DFT results

Mg5Si3 (I4/mcm) by r2SCAN-L → density of states within about 0.4 eV of the Fermi energy 0.336 states/eV per atom
AlMgRh2 (Fm-3m), neutral C interstitial (C_i), 32 atoms per supercell by DFT-r2SCAN → largest displacement magnitude among host-lattice atoms 0.504 Å
Al4CuNi2 (R3m), neutral Cu-on-Ni antisite defect (Cu_Ni) (next to 3 Al, 3 Cu and 6 Ni), 28 atoms per supercell by TM → density of states within about 0.4 eV of the Fermi energy 0.439 states/eV per atom
GeSi5 (C2), Bi-for-Ge substitution (Bi_Ge), 1 out of 8 by DFT-r2SCAN → a 12.31 Å, cell length b 5.482 Å, length of lattice vector c 7.783 Å, mean dopant–neighbour distance over the 4 closest atoms 2.649 Å, ΔV/V (per-atom volumes) 1.211 %
BiRu2Sc (110) (Fm-3m), t_film = 4.5 Å by DFT-r2SCAN → surface energy 1.40 J/m^2
Al5Ni2Pt2Ru (P4mm) by DFT-r2SCAN → volume per atom 13.1 Å3/atom
Ti4C2AsP (P-6m2), (11-20) surface, 6.3 Å film by DFT-PBEsol → density of states within about 0.2 eV of the Fermi energy 0.613 states/eV per atom
post-perovskite magnesium metagermanate by r2SCAN+SOC → calculated largest energy gap near the Fermi level 3.610 eV, calculated energy separation between the highest filled and lowest empty states 3.610 eV [experiment: MgGeO3 (Pbca): optical gap = 5.68 eV (polycrystal, 295 K, diffuse reflectance)]
CuIrNi6 (P4/mmm), Mn-for-Ir substitution (Mn_Ir), 1 out of 4 by DFT-PBEsol → density of states within about 0.4 eV of the Fermi energy 1.447 states/eV per atom, spin polarization near the Fermi level -20.29 %, net spin magnetic moment per cell 14.22 μ_B, largest single-site spin moment (m_max) 3.183 μ_B
C2Hf5N4V (P3m1), neutral N vacancy (Vac_N) (site 3 of 4), vs. pure elements, 48 atoms/cell by PET-OMat-S (machine-learned potential) → formation enthalpy 3.47 eV
Ga2Ir2MgSc (P-3m1) by PET-OMat-S (machine-learned potential) → formation enthalpy -0.61 eV/atom
AgAlS4Zn2 (I-42m), Sn-for-Al substitution (Sn_Al), 1 out of 4 by DFT-r2SCAN → a 5.549 Å, length of lattice vector c 10.88 Å, mean dopant–neighbour distance over the 4 closest atoms 2.555 Å, ΔV/V (per-atom volumes) 2.775 %